{"compound": "Zr4Zn2O", "space_group": "C2/m", "method": "DFT-r2SCAN", "theoretical energy gap [eV]": 0.00}
{"compound": "Cu₂Ga₂Te₃S", "space_group": "C2", "method": "DFT-r2SCAN", "lattice thermal conductivity along the most conductive direction at 300 K (BTE, r2SCAN) [W/(m·K)]": 7.52}
{"compound": "CsDyZnTe3", "space_group": "Cmcm", "method": "r2SCAN+rVV10, at 300 K with vibrations", "vibrationally corrected r²SCAN volume at 300 K [A^3/atom]": 36.07, "expt.": "volume 35.46 Å³/atom (153 K, diffraction)"}
{"compound": "CaCu₂O₄", "space_group": "I4₁/a", "method": "DFT-r2SCAN", "mean linear thermal expansion coefficient at 300 K within the full quasi-harmonic approximation (r2SCAN) [ppm/K]": 9.1, "fraction of the positive contribution to thermal expansion canceled by modes with negative Grüneisen parameters at 300 K (r2SCAN) [%]": 1, "lowest principal thermal expansivity at 300 K from r²SCAN [ppm/K]": 3.7, "maximum coefficient of linear thermal expansion in any direction at 300 K (r2SCAN) [ppm/K]": 11.4}
{"compound": "CaNi₅Si₂", "space_group": "I4/mmm", "system": "spin-orbit: if heavy", "method": "linear response in r2SCAN", "λ_ep": 0.15}
{"compound": "Fe3C-type Pt₃Si", "method": "DFT-r2SCAN", "magnetic moment [μB/atom]": 0.00}
{"compound": "Na2Zn2O3", "space_group": "P21/c", "method": "Boltzmann equation in r2SCAN", "proportion of κ_L due to wave-like phonon tunnelling at 300 K (Boltzmann equation, r2SCAN) [%]": 25.10, "κ_L anisotropy (max/min) at 300 K from the r²SCAN phonon BTE": 1.38, "minimum principal component of κ_ph(300 K) from the BTE at the r²SCAN level [W/(m·K)]": 1.88, "average frequency-normalised phonon broadening at 300 K at the r2SCAN level [%]": 5.6, "isotropic average of the lattice thermal conductivity at 300 K at the r2SCAN level [W/(m·K)]": 2.15}
{"compound": "Zr₃SbN", "space_group": "Cmcm", "method": "phonons alone in r2SCAN, at 300 K", "r2SCAN electron mean free path at 300 K [nm]": 4.6}
{"compound": "PrThPd₆", "space_group": "Fm3̄m", "method": "DFT-r2SCAN", "elastic shear modulus [GPa]": 60, "Young's modulus (Y) [GPa]": 158}
{"compound": "InSi₃C₃N", "space_group": "Pm", "method": "DFT-HSE06", "theoretical energy gap [eV]": 3.17}
{"compound": "MnFeCo₂", "space_group": "P4/mmm", "system": "compare: elements", "method": "DFT (LDA)", "theoretical LDA band gap [eV]": 0.00}
{"compound": "Tl2Sb3Te6", "space_group": "C2/m", "method": "r2SCAN+rVV10", "magnetic moment [μB/atom]": 0.00}
{"compound": "Te₂Se₃Br", "space_group": "P1̄", "method": "strained cells' levels (r2SCAN, without spin-orbit coupling)", "DP constant for holes [eV]": 1.2}
{"compound": "YIr₂B₂", "space_group": "Fddd", "method": "DFT-r2SCAN", "elastic shear modulus [GPa]": 50, "Young's modulus (Y) [GPa]": 140}
{"compound": "(511̄)-oriented Fe₂Ni₅ surface", "space_group": "C2/c", "method": "DFT-r2SCAN", "E_surf [J m-2]": 2.28}
{"compound": "ScAg2In4", "space_group": "I4/mmm", "method": "DFT-r2SCAN", "atomic volume [A^3/atom]": 22.1}
{"compound": "Rb₂PdCl₃F", "space_group": "Amm2", "method": "optB86b-vdW", "formation energy [eV per atom]": -1.74}
{"compound": "ZnHfN2", "space_group": "P3m1", "method": "harmonic phonons in HSE06 (as a correction to r2SCAN's)", "average vibrational frequency calculated with the HSE06 hybrid functional [cm⁻¹]": 339.5, "HSE06 zero-point energy [meV per atom]": 63.1, "phonon ω_min over cell-doubling q (HSE06, < 0 if imaginary) [cm⁻¹]": 48, "phonon ω_max (HSE06) [cm⁻¹]": 758}
{"compound": "Ca₂ZrO₄", "space_group": "C2/m", "method": "DFT-r2SCAN", "magnetic moment [μB/atom]": 0.00}
{"compound": "ZrSnO4", "space_group": "Cmmm", "method": "AMSET without the carriers' screening of phonons (r2SCAN's bands fitted to HSE06's, with spin-orbit coupling)", "AMSET electron drift mobility at T = 900 K [cm²/(V s)]": 11, "peak n-type thermoelectric power factor S²σ at 900 K from AMSET [μW/(cm K²)]": 2.4, "n-type Seebeck coefficient S (10¹⁹ cm⁻³, 900 K, AMSET) [μV K⁻¹]": -293, "peak dimensionless figure of merit for electron carriers at 900 K with an assumed phonon thermal conductivity κ_ph": 0.18, "AMSET electron mobility along the second-best axis at 900 K [cm²/(V s)]": 12, "electron POP scattering rate at 900 K (undoped crystal) [per ps]": 369.6}
{"compound": "ordered HoGe₀.₂₅Si₀.₇₅", "space_group": "Pmm2", "method": "DFT-r2SCAN", "room-temperature resistivity [micro-ohm cm]": 25.0}
{"compound": "(0001)-oriented SrRh₆Si₄ surface", "space_group": "P6̄m2", "method": "DFT-r2SCAN", "E_surf [J m-2]": 1.99}
{"compound": "hcp zinc metal", "method": "DFT-r2SCAN", "ρ(300 K) for 8 nm × 8 nm wire (r2SCAN, SOC-corrected where applicable) [micro-ohm cm]": 14.4, "Drude transport lifetime τ_tr at T = 300 K [fs]": 9.3, "ρ_ph(77 K) from Ziman's formula (r2SCAN, with any SOC correction) [micro-ohm cm]": 1.25, "intraband plasma energy at the r2SCAN level [eV]": 9.28, "relative increase in electron-phonon resistivity with temperature at 300 K in r²SCAN (spin-orbit correction included, if any) [% per K]": 0.346, "ratio of worst-direction to best-direction resistivity in r2SCAN, after any SOC correction": 1.16, "expt.": "plasma energy 10.01 eV"}
{"compound": "Lu₅Ge₄", "space_group": "Cmce", "method": "DFT-r2SCAN", "electrical resistivity due to phonon scattering at 300 K along the least resistive direction [micro-ohm cm]": 46.19}